[PET-OMat-S+D3(BJ) (machine-learned potential)] AlBNAs (P-6m2): lowest zone-center optical phonon frequency (negative if imaginary) = -127.1 cm^-1
[DFT-PBEsol] Si2N2O (disilicon dinitride oxide) (Cmc21), -2.4% biaxial strain parallel to (010): atomic volume = 12 Å^3/atom [experimental value: unstrained Si2N2O (Cmc21): volume 11.81 Å³/atom (diffraction)]